Calculated properties

Experimentally, Ni3Al (Pm-3m) has a formation enthalpy of -153.1 kJ/mol.
Q: What does OFR2 give for D022 trinickel aluminide?
A: The enthalpy of formation is -0.39 eV/atom.

Q: What does PBEsol give for Ca2Cu3Ga intermetallic [Cm]?
A: The polycrystalline P-wave velocity is 4.357 km s⁻¹, the polycrystalline shear wave velocity is 2.183 km s⁻¹ and the Debye temperature from elastic constants is 276.3 K.

Task: estimate the PBEsol+SOC result for SrCaAg2 intermetallic [P4/mmm].
Answer: DOS within ~0.2 eV of EF 0.765 states/eV per atom

Task: estimate the SevenNet-l3i5 (machine-learned potential) result for RuIr5 intermetallic [Cmmm] (+3% biaxial strain in the (001) plane).
Answer: total energy per atom referenced to zero strain 25.08 meV/atom and average in-plane stress (σxx + σyy)/2 (tensile > 0) 8.468 GPa

Task: estimate the PET-MAD-S 1.6 (machine-learned potential) result for Mg2Ag3Sn intermetallic [C2/m].
Answer: atomic volume 18.8 Å3/atom

Task: estimate the r²SCAN result for CdHf3N4 [Pm-3m].
Answer: DOS within ~0.2 eV of EF 0.157 states/eV per atom

Q: What does r²SCAN give for the barium sodium oxide Ba2NaO3 [Immm]?
A: The lattice parameter a is 3.671 Å, the unit-cell edge length b is 4.343 Å, the c-axis lattice parameter is 13.95 Å, the mass density is 5.161 g/cm^3, the mean distance to the closest neighbouring atom is 2.359 Å and the average distance between Na and its 4 nearest neighbours is 2.259 Å.

Task: estimate the evGW@r2SCAN result for PtBaSeO6 [P312] (on the lattice of BaPtTeO6).
Answer: computed lowest direct bandgap 4.228 eV

Task: estimate the optB88-vdW result for CsLi2AsBr6 [R-3] (remark: without LO-TO splitting).
Answer: highest-frequency Γ mode without LO–TO splitting 316 cm^-1

Q: What does PBEsol give for LaBr2Cl [Cmcm]?
A: The enthalpy of formation is -2.28 eV/atom.

Task: estimate the PET-OMAD-S (machine-learned potential) result for the indium gallium aluminum phosphide InGaAl2P4 [P-4m2].
Answer: arithmetic mean of the Voigt and Reuss shear moduli 37.78 GPa, aggregate Young's modulus Y (VRH) 97.33 GPa, C11 136.3 GPa, C12 33.79 GPa, C13 59.68 GPa and C33 110.0 GPa

Q: What does PBEsol give for Mg4CdS4Se [I-4m2] (-4.5% biaxial strain in the (110) plane, other dimensions held) (remark: without LO-TO splitting)?
A: The highest-frequency Γ mode without LO–TO splitting is 423 cm^-1.

Task: estimate the rSCAN result for LaPdP [F-43m].
Answer: direction-averaged hole mass mh (harmonic mean) 0.218 m_0

Task: estimate the r²SCAN result for MgAgZn4Al6 [C2/m].
Answer: DOS within ~0.4 eV of EF 0.300 states/eV per atom, highest Gamma-point phonon wavenumber of the calculated cell 350.1 cm^-1 and energy relative to the composition-weighted average of MgZn2Al3 and AgZn2Al3 in their Cmmm forms 0.166 meV/atom

Task: estimate the PBEsol result for Ga3NP2 [I-4m2].
Answer: atomic volume 16.8 Å3/atom

Q: What does PET-MAD-S 1.6 (machine-learned potential) give for BeNa2GeSe2S2 [C2]?
A: The enthalpy of formation is -0.99 eV/atom.

Q: What does HSEsol give for Fe4Eu2AsP3 [Amm2]?
A: The atomic volume is 15.1 Å3/atom.

Q: What does EV93 give for MgNa2C2O6 [R-3m]?
A: The direction-averaged hole mass mh (harmonic mean) is 1.852 m_0.

Task: estimate the HSE06 result for PdAuZn [I4mm] (+1.5% biaxial strain in the (001) plane).
Answer: computed bandgap energy 0.00 eV

Experiment gives SBr (Aea2) a = 13.49, b = 6.788, c = 5.245 Å (diffraction, on the paper's own axes).
Task: estimate the HSE06+D3 result for SBr [Aea2] (at 2 GPa).
Answer: lattice parameter a 13.41 Å, unit-cell edge length b 6.448 Å, c-axis lattice parameter 4.939 Å, mass density 3.482 g/cm^3, mean distance to the closest neighbouring atom 2.079 Å and shortest Br nearest-neighbour distance 2.231 Å

Q: What does r²SCAN give for HgMgC4N4S4 [I-4]?
A: The atomic volume is 20.4 Å3/atom.

Q: What does PBEsol give for Sc2GeSe [R-3m] (+3.38% shear strain between [0001] and [1-100])?
A: The lowest ω_opt(Γ) (< 0 if imaginary) is 146.6 cm^-1.

When ZnWO4 (P2/c) is measured, the refractive index is 2.2.
Task: estimate the r2SCAN+D3(BJ) result for ZnWO4 [P2/c].
Answer: direction-averaged optical dielectric constant 4.896 and static refractive index n(0) averaged over directions 2.213

In experiments on unstrained GaN (P63mc), the band gap is 3.5 eV (bulk).
Q: What does GAM give for wurtzite GaN [P63mc] (+1% biaxial strain in the (10-10) plane)?
A: The computed bandgap energy is 1.57 eV.

Task: estimate the rVV10 result for AlMg2Zn3Y3La3 [Imm2].
Answer: DOS within ~0.4 eV of EF 0.950 states/eV per atom

Task: estimate the r²SCAN result for the gallium aluminum oxide Ga2Al3O8 [C2/m] (-2% biaxial strain in the (010) plane).
Answer: lattice parameter a 9.534 Å, unit-cell edge length b 5.787 Å, c-axis lattice parameter 4.798 Å, mass density 4.705 g/cm^3, mean distance to the closest neighbouring atom 1.843 Å and shortest Al nearest-neighbour distance 1.856 Å

Q: What does r²SCAN give for Zr8Pt2AgAu intermetallic [I4/mmm] (-1.6% biaxial strain in the (100) plane)?
A: The computed bandgap energy is 0.00 eV.

Q: What does rMS-RPBEl give for niobium(II) oxide [Pm-3m]?
A: The DOS within ~0.2 eV of EF is 0.349 states/eV per atom.

As measured, YVO4 (I41/amd) has a = 7.105, c = 6.29 Å (wakefieldite) and a density of 4.22 g/cm³ (298 K).
Task: estimate the r²SCAN result for yttrium vanadate [I41/amd].
Answer: lattice parameter a 7.131 Å, c-axis lattice parameter 6.296 Å, mass density 4.229 g/cm^3, mean distance to the closest neighbouring atom 1.810 Å and average distance between V and its 4 nearest neighbours 1.711 Å

Task: estimate the WC result for GaInSe2 [R3m].
Answer: DOS within ~0.2 eV of EF 0.096 states/eV per atom

Q: What does DD-r2SCANH give for AlCuSTe [I212121]?
A: The computed bandgap energy is 1.99 eV.

When BaBiSe3 (orthorhombic BaBiSe3 type, P212121) is measured, the band gap is 0.9 eV (powder, 300 K, diffuse reflectance).
Task: estimate the optB88-vdW result for the barium bismuth selenide BaBiSe3 [Imma].
Answer: computed bandgap energy 0.00 eV